Calculated properties

| Compound | Space group | Theory | Result | lab value |
|---|---|---|---|---|
| manganese molybdenum oxide (Mn2Mo3O8) | P63mc, #186 | r²SCAN+U | largest spin moment within a sphere 4.17 μB; mean spin splitting in the top 1 eV of filled states 0.007 eV; mean spin splitting in the bottom 1 eV of empty states 0.002 eV; best other order less best altermagnet 0.0 meV per magnetic atom | ordered moment 4.2 μB (for Mn, 2 K, neutron powder diffraction) |
| V2PtN | P63/mmc | DFT-r2SCAN | formation energy -0.9 eV per atom | - |
| hafnium zirconium silver germanide (HfZrAg2Ge4) | P4mm, #99 | DFT-r2SCAN | nearest neighbours (Ag–Ag) 2.72 Å; nearest neighbours (Ge–Ge) 2.72 Å; nearest neighbours (Ag–Ge) 2.75 Å; nearest neighbours (Hf–Ge) 2.81 Å; nearest neighbours (Zr–Ge) 2.82 Å | - |
| (NH4)2Mg(SO4)2·6H2O | P21/c | r²SCAN + spin-orbit coupling | valence spin splitting 0.00 meV; valence spin splitting coefficient α 0.00 eV Å; conduction spin splitting 0.00 meV; conduction spin splitting coefficient α 0.00 eV Å | - |